In the lab, LuRbO2 (R-3m) shows a volume of 15.98 Å³/atom (diffraction). HSE06 hybrid DFT predicts that LuRbO2 [#166] has a volume of 19 Å³/atom.
HSE06 hybrid DFT predicts that Ba4CoNi3Ga8 [#8] has a density of states within about 0.4 eV of the Fermi level of 0.480 states/eV per atom.
DFT (PBEsol) predicts that Ni7Sn [#225] (at 3 GPa) has a lattice constant a of 7.123 Å, a density of 9.733 g/cm³, a mean distance to the nearest neighbour of 2.518 Å, a shortest distance from Sn to its first shell of neighbours of 2.518 Å, a longest distance from Sn to its first shell of neighbours of 2.518 Å and a change in volume of -1.421 %.
r2SCAN meta-GGA gives Mn3MoO6 [#148] a volume of 12 Å³/atom.
HSE06 hybrid DFT predicts that a sheet of In2Si2P3Br3 has a calculated smallest direct gap of 2.434 eV.
DFT (PBEsol) gives Mg3TeSe2 [#71] (-2% biaxial strain in the (010) plane) a volume of 21 Å³/atom.
HSE06 hybrid DFT gives Ca2CoZnO2S2 [#156] a volume of 17 Å³/atom.
DFT (PBEsol) gives TiFeNi2 [#139] a lowest optical phonon at the zone centre (negative if imaginary) of 201.5 cm⁻¹.
HSE06 hybrid DFT gives Mn6FeInO2 [#225] (-3.6% biaxial strain in the (001) plane) a calculated band gap of 0.0 eV.
DFT (PBEsol) gives Mn3CoFe6Ni6 [#107] a lattice constant a of 4.873 Å, a lattice constant c of 14.74 Å, a density of 8.644 g/cm³, a mean distance to the nearest neighbour of 2.435 Å, a shortest distance from Mn to its first shell of neighbours of 2.437 Å and a longest distance from Mn to its first shell of neighbours of 2.603 Å.
r2SCAN meta-GGA predicts that Ag3InP2O8 [C2/m] (+1.5% biaxial strain in the (001) plane) has a volume of 13 Å³/atom.
r2SCAN meta-GGA predicts that EuPd [#63] (remark: doubtful: it includes the strain energy of another functional's geometry) has a formation energy of -0.7 eV/atom.
In the lab, LuVO4 (I41/amd) shows a band gap of 3.8 eV (single crystal). HSE06 hybrid DFT gives scheelite-type lutetium vanadate a calculated band gap of 4.3 eV.
vdW-DF-cx predicts that Ga3AlNAs3 [#160] has a calculated band gap of 0.0 eV.
DFT (PBEsol) predicts that AgNi4Sn [F-43m] has a lowest optical phonon at the zone centre (negative if imaginary) of 76.48 cm⁻¹.
HSE06 hybrid DFT gives C4H7BrINTe2 [#9] a lattice constant a of 18.59 Å, a lattice constant b of 6.516 Å, a lattice constant c of 13.33 Å, a density of 2.983 g/cm³, a mean distance to the nearest neighbour of 1.471 Å and a β of the conventional cell of 132.9 °.